Computed values

Calculations on Zr₃NiCu₂Al₃ (P6̄2m, no. 189) with r²SCAN yield an atomic volume of 16 A^3/atom. With optPBE-vdW, we obtain for Cs₂KRbTe₆ (Cm, no. 8) an atomic volume of 44 A^3/atom. With r²SCAN, we obtain for Zr₃NbC₂N₂ (R3̄m, no. 166) an atomic volume of 12 A^3/atom. Calculations on CrP₄ (C2/c, no. 15) with GGA-PBEsol yield an atomic volume of 14 A^3/atom. Calculations on InAlSe₂ (C2/c, no. 15) with PET-OMat-S (machine-learned potential) yield an atomic volume of 29 A^3/atom. Calculations on Sr2PbO4-type Cd₂SnO₄ with HSE06 yield an atomic volume of 13 A^3/atom. When it is measured, the volume is 12.51 Å³/atom (diffraction). Calculations on PdPtNi₃GeSi₃ (Pm, no. 6) with vdW-DF2 yield an atomic volume of 15 A^3/atom. Calculations on YScAlInN4 (P2/m) with r²SCAN yield an atomic volume of 12 A^3/atom. With HSE06, we obtain for BaSiF₆ (Fm3̄m, no. 225) an atomic volume of 20 A^3/atom. Measurements on BaSiF6 (R-3m) find a volume of 13.08 Å³/atom (diffraction). Calculations on LiRuO₃ (C2/m, no. 12) with GGA-PBEsol yield an atomic volume of 10 A^3/atom. Calculations on Ta₆Fe₇ (R3̄m, no. 166) with r²SCAN yield an atomic volume of 14 A^3/atom. With r²SCAN, we obtain for Cd₂Cu₃Ga (P6₃/mmc, no. 194) an atomic volume of 15 A^3/atom. With r²SCAN, we obtain for Sr4Mg4Ga3Sn (Pm) an atomic volume of 28 A^3/atom. With MACE-MPA-0 (machine-learned potential), we obtain for RhAsS (P2₁3, no. 198) an atomic volume of 17 A^3/atom. With MACE-MPA-0 (machine-learned potential), we obtain for Li2CdSiSe2STe (Cm) an atomic volume of 25 A^3/atom. With GGA-PBEsol, we obtain for Y3AsS2 (P-3m1) an atomic volume of 21 A^3/atom. With SevenNet-0 (machine-learned potential), we obtain for V3Ni (Pm-3n) an atomic volume of 13 A^3/atom. Calculations on Ag₄AlGa (P321, no. 150) with GGA-PBEsol yield an atomic volume of 16 A^3/atom. Calculations on TiNb₂Mo₃ (P4/mmm, no. 123) with PET-OMat-S (machine-learned potential) yield an atomic volume of 17 A^3/atom. Calculations on In₂GaPSb₂ (I4̄m2, no. 119) with GGA-PBEsol yield an atomic volume of 29 A^3/atom. Calculations on ScInAl (P6̄m2, no. 187) with r²SCAN yield an atomic volume of 20 A^3/atom. With MACE-MPA-0 (machine-learned potential), we obtain for ZnCd₇S₂Se₄Te₂ (Imm2, no. 44) an atomic volume of 30 A^3/atom. Calculations on In3GaAl4Sb3As5 (Pm) with GGA-PBEsol yield an atomic volume of 27 A^3/atom. Calculations on Y2OsNiSi2Ge2 (Pm) with HSE06 yield an atomic volume of 18 A^3/atom.